PET-OMat-S (machine-learned potential) run on zinc-blende ZnTe, at 6 GPa finished: average κL at 300 K = 13.49 W m⁻¹ K⁻¹, direction-averaged lattice contribution to the thermal conductivity at 300 K with every element isotopically pure = 14.12 W m⁻¹ K⁻¹ [experimental value: ZnTe (cubic, F-43m) at ambient pressure: thermal conductivity = 0.18 W/(cm K) (300 K)]
PET-OMAD-S (machine-learned potential) run on wurtzite GaSb (P63mc) finished: average κL at 300 K = 21.03 W m⁻¹ K⁻¹, 300 K lattice thermal conductivity (LTC) transverse to the c axis = 20.97 W m⁻¹ K⁻¹, c-axis lattice thermal conductivity at 300 K = 21.14 W m⁻¹ K⁻¹, direction-averaged lattice contribution to the thermal conductivity at 300 K with every element isotopically pure = 21.43 W m⁻¹ K⁻¹ [experimental value: GaSb (F-43m): thermal conductivity = 32 W/(m K); GaSb (cubic, F-43m): thermal conductivity = 0.35 W/(cm K), or 35 W/(m K) (298 K); GaSb (zincblende, F-43m): thermal conductivity = 0.33 W/(cm K)]
r²SCAN run on cubic CdTe finished: average κL at 300 K = 6.500 W m⁻¹ K⁻¹, direction-averaged lattice contribution to the thermal conductivity at 300 K with every element isotopically pure = 6.640 W m⁻¹ K⁻¹ [experimental value: thermal conductivity = 0.06 W/(cm K), or 6 W/(m K) (300 K)]
r²SCAN run on tetragonal Zr2SiGeO8 (#119) finished: average κL at 300 K = 13.38 W m⁻¹ K⁻¹, 300 K lattice thermal conductivity (LTC) transverse to the c axis = 13.31 W m⁻¹ K⁻¹, c-axis lattice thermal conductivity at 300 K = 13.52 W m⁻¹ K⁻¹, direction-averaged lattice contribution to the thermal conductivity at 300 K with every element isotopically pure = 13.59 W m⁻¹ K⁻¹
PET-MAD-S 1.6 (machine-learned potential) run on tetragonal Mg2SeTe (#122), at 4.5 GPa finished: average κL at 300 K = 6.912 W m⁻¹ K⁻¹, 300 K lattice thermal conductivity (LTC) transverse to the c axis = 7.014 W m⁻¹ K⁻¹, c-axis lattice thermal conductivity at 300 K = 6.707 W m⁻¹ K⁻¹, direction-averaged lattice contribution to the thermal conductivity at 300 K with every element isotopically pure = 7.189 W m⁻¹ K⁻¹
r²SCAN run on CsNaS (P-6m2) finished: average κL at 300 K = 1.490 W m⁻¹ K⁻¹, 300 K lattice thermal conductivity (LTC) transverse to the c axis = 1.797 W m⁻¹ K⁻¹, c-axis lattice thermal conductivity at 300 K = 0.876 W m⁻¹ K⁻¹, direction-averaged lattice contribution to the thermal conductivity at 300 K with every element isotopically pure = 1.492 W m⁻¹ K⁻¹
r²SCAN run on cubic InN (#216) finished: average κL at 300 K = 119.7 W m⁻¹ K⁻¹, direction-averaged lattice contribution to the thermal conductivity at 300 K with every element isotopically pure = 121.3 W m⁻¹ K⁻¹ [experimental value: InN (P63mc): thermal conductivity = 120 W/(m K) (295 K)]
PET-OMat-S (machine-learned potential) run on orthorhombic SnHfO4 (#31) finished: average κL at 300 K = 16.48 W m⁻¹ K⁻¹, direction-averaged lattice contribution to the thermal conductivity at 300 K with every element isotopically pure = 16.77 W m⁻¹ K⁻¹
PET-MAD-S 1.6 (machine-learned potential) run on orthorhombic In3GaP3As (#38) finished: average κL at 300 K = 29.00 W m⁻¹ K⁻¹, direction-averaged lattice contribution to the thermal conductivity at 300 K with every element isotopically pure = 29.20 W m⁻¹ K⁻¹
PET-OMAD-S+D3(BJ) (machine-learned potential) run on tetragonal Ga4NPAs2 (#82) finished: average κL at 300 K = 25.51 W m⁻¹ K⁻¹, 300 K lattice thermal conductivity (LTC) transverse to the c axis = 26.67 W m⁻¹ K⁻¹, c-axis lattice thermal conductivity at 300 K = 23.19 W m⁻¹ K⁻¹, direction-averaged lattice contribution to the thermal conductivity at 300 K with every element isotopically pure = 26.09 W m⁻¹ K⁻¹
r²SCAN run on MgTe (Fm-3m) finished: average κL at 300 K = 4.934 W m⁻¹ K⁻¹, direction-averaged lattice contribution to the thermal conductivity at 300 K with every element isotopically pure = 5.018 W m⁻¹ K⁻¹
PET-OMat-S (machine-learned potential) run on wurtzite CdS, -1.5% uniaxial strain along [1-100] finished: average κL at 300 K = 14.53 W m⁻¹ K⁻¹, 300 K lattice thermal conductivity (LTC) transverse to the c axis = 13.90 W m⁻¹ K⁻¹, c-axis lattice thermal conductivity at 300 K = 15.78 W m⁻¹ K⁻¹, direction-averaged lattice contribution to the thermal conductivity at 300 K with every element isotopically pure = 15.23 W m⁻¹ K⁻¹ [experimental value: unstrained CdS (P63mc): thermal conductivity = 20 W/(m K) (283 K, handbook value); unstrained CdS (greenockite, P63mc): thermal conductivity = 14 W/(m K) (in the basal plane); unstrained CdS (wurtzite, P63mc): thermal conductivity = 0.2 W/(cm K) (along c)]